Calculated properties

Task: estimate the GGA-PBEsol result for PbSO4 in Pmn21.
Answer: Voigt–Reuss–Hill shear modulus 16.82 GPa and VRH-averaged elastic modulus E 45.00 GPa

Q: What does GGA-PBE give for ordered W0.8Mo0.2 in C2/m (+1.6% equibiaxial strain in (100))?
A: The calculated band gap is 0.00 eV.

Task: estimate the PBE+D3(BJ) result for GaSiGe2 in P1 (P1 configuration, 50% heteroatomic pairs) (remark: doubtful: it includes the strain energy of another functional's geometry).
Answer: heat of formation 0.16 eV/atom

Q: What does MACE-MPA-0 (machine-learned potential) give for Sb3Al3P5As in Pmm2?
A: The min. optical phonon freq. at Γ (imag. as negative) is 26.03 cm⁻¹.

Task: estimate the GGA-PBEsol result for Cu3In2AlO6 in P-3m1.
Answer: heat of formation -1.42 eV/atom

Task: estimate the GGA-PBEsol result for Co4MgPb intermetallic in P-6m2 (under an applied pressure of 10 GPa).
Answer: magnetic moment per atom 0.65 Bohr magnetons per atom

Q: What does GGA-PBEsol give for R-phase FeBiO3 (+3% uniaxial deformation along [0001]) (remark: not the ground state)?
A: The electronic DOS in a window of about ±0.2 eV centered on the Fermi energy is 0.616 states/eV per atom, the spin polarization ratio near the Fermi energy is -61.46 % and the highest spin magnetic moment among all atomic sites is 2.880 μ_B.
When unstrained FeBiO3 (R3c) is measured, the ordered moment is 3.8 μB (for Fe, approximate).

Task: estimate the optB88-vdW result for PbSi5C3Ge3 in P3m1.
Answer: calculated band gap 0.00 eV

Task: estimate the PBE+D3(BJ) result for NbPtS4 in C2/m (at 1.5 GPa).
Answer: distance from Nb to its farthest first-shell neighbor 2.466 Å and ΔV/V -3.322 %

Q: What does GGA-PBEsol give for Au2P3 (gold phosphide) in C2/m (+0.8% uniaxial deformation along [010])?
A: The energy relative to the unstrained structure is 0.391 meV/atom and the longitudinal stress in uniaxial tension (+) or compression (−) is 0.857 GPa.

Task: estimate the GGA-PBEsol result for FeCoNi2B2 (iron cobalt nickel boride) in Fmm2 (+2.4% uniaxial deformation along [010]) (remark: doubtful).
Answer: magnetic moment per atom 0.49 Bohr magnetons per atom

Q: What does GGA-PBEsol give for Cu3Au-type Pt3Ti (remark: doubtful)?
A: The electronic DOS in a window of about ±0.2 eV centered on the Fermi energy is 0.372 states/eV per atom and the Fermi velocity averaged over the Fermi surface is 2.679 10⁵ m/s.

Q: What does SevenNet-0 (machine-learned potential) give for FeCo2Ni intermetallic in P4/mmm (+3.6% equibiaxial strain in (001))?
A: The cell volume per atom is 10.5 Å³ per atom.

Q: What does GGA-PBEsol give for VWO5 (vanadium tungsten oxide) in Pmn2_1 (under an applied pressure of 6 GPa)?
A: The calculated band gap is 0.00 eV.

Q: What does PET-OMAD-S+D3(BJ) (machine-learned potential) give for ordered LiAl0.25Ga0.75O2 in P1 (+2.4% equibiaxial strain in (001))?
A: The cell volume per atom is 10.6 Å³ per atom.

Q: What does rev-vdW-DF2 give for GeBi2Sb2Te7 in P-3m1 (+2% biaxial strain in the (0001) plane)?
A: The lattice parameter along the a axis is 4.438 Å, the lattice parameter c is 23.39 Å, the density is 6.773 g/cc, the average nearest-neighbor distance ⟨dNN⟩ is 3.081 Å, the min. Ge–1NN distance is 3.043 Å and the distance from Ge to its farthest first-shell neighbor is 3.043 Å.

Q: What does MACE-MPA-0 (machine-learned potential) give for H2CdSiO4 in Pm?
A: The Voigt–Reuss–Hill shear modulus is 64.33 GPa, the VRH-averaged elastic modulus E is 164.8 GPa, the Poisson's ratio from the Hill-averaged bulk and shear moduli is 0.281, the longitudinal wave velocity of the polycrystalline aggregate is 6.514 km s⁻¹, the isotropic aggregate VS is 3.596 km s⁻¹ and the Debye characteristic temperature from elastic data is 581.9 K.

Task: estimate the LDA result for diamond-cubic Ge in Fd-3m (remark: without LO-TO splitting).
Answer: highest optical phonon frequency at Γ 296 cm⁻¹
In the lab, Ge (Fd-3m) shows a highest zone-centre phonon of 300 cm⁻¹ (at room temperature, by Raman spectroscopy, on intrinsic Ge).

Q: What does GGA-PBE give for AlIn2AsSb2 in P3m1 (+0.8% equibiaxial strain in (0001)) (remark: doubtful)?
A: The electronic DOS in a window of about ±0.2 eV centered on the Fermi energy is 0.052 states/eV per atom.

Task: estimate the GGA-PBEsol result for La4MnFe3Si4 (lanthanum manganese iron silicide) in P-4m2.
Answer: lattice parameter along the a axis 4.061 Å, lattice parameter c 14.03 Å, density 6.393 g/cc and average nearest-neighbor distance ⟨dNN⟩ 2.546 Å

Task: estimate the r²SCAN result for a freestanding sheet of ordered W0.5Mo0.5Te2 (ε_biax = +2% in plane).
Answer: calculated band gap 0.95 eV

Task: estimate the GGA-PBE result for sc As.
Answer: Fermi velocity averaged over the Fermi surface 16.46 10⁵ m/s, Voigt–Reuss–Hill shear modulus 37.28 GPa, VRH-averaged elastic modulus E 96.73 GPa, elastic modulus C11 190.4 GPa, elastic modulus C12 24.13 GPa and elastic modulus C44 20.31 GPa
Measurements on As (R-3m) find a Young's modulus of 39 GPa.

Task: estimate the SevenNet-0 (machine-learned potential) result for LaSH in P4/nmm.
Answer: Voigt–Reuss–Hill shear modulus 35.18 GPa, VRH-averaged elastic modulus E 92.29 GPa, elastic modulus C11 139.0 GPa, elastic modulus C12 59.02 GPa, elastic modulus C13 61.37 GPa and elastic modulus C33 101.5 GPa

Task: estimate the GGA-PBE result for clinoenstatite (MgSiO3) in P2_1/c (shear strain of +2.25% between the [010] and [001] directions).
Answer: average nearest-neighbor distance ⟨dNN⟩ 1.709 Å, min. Mg–1NN distance 2.000 Å and distance from Mg to its farthest first-shell neighbor 2.557 Å

Q: What does rev-vdW-DF2 give for WNbP2Br2 in P-6m2 (+1.6% biaxial strain in the (0001) plane, other dimensions held)?
A: The average nearest-neighbor distance ⟨dNN⟩ is 2.568 Å, the min. Br–1NN distance is 2.674 Å and the distance from Br to its farthest first-shell neighbor is 2.674 Å.

Q: What does GGA-PBE give for GeHfO3 in Pm-3m?
A: The heat of formation is -2.10 eV/atom.

Task: estimate the GLLB-SC result for Al2Se3 (aluminum selenide) in R3 (+2.25% biaxial strain parallel to (0001), zero out-of-plane strain).
Answer: CBM effective mass 0.21 mₑ

Task: estimate the HSE result for ScGa3O6 (scandium gallium oxide) in Cm.
Answer: calculated band gap 4.57 eV

Q: What does GW (G0W0@PBE) give for ordered Sn0.5Ge0.5S in Pmn2_1 (under an applied pressure of 4 GPa)?
A: The calculated minimum direct band gap is 1.339 eV.

Task: estimate the GGA-PBE result for ScHf3Al12 in P4mm (-2% uniaxial strain along [001]).
Answer: cell volume per atom 17.1 Å³ per atom

Task: estimate the PET-OMat-S (machine-learned potential) result for HfGeO4 in I-4m2 (keeping the HfTiO4 lattice).
Answer: Voigt–Reuss–Hill shear modulus 60.35 GPa, VRH-averaged elastic modulus E 159.8 GPa, elastic modulus C11 264.0 GPa, elastic modulus C12 80.58 GPa, elastic modulus C13 110.2 GPa and elastic modulus C33 229.3 GPa

Task: estimate the HSE06@PBE result for InGa2Al3N6 in Pm.
Answer: calculated band gap 3.08 eV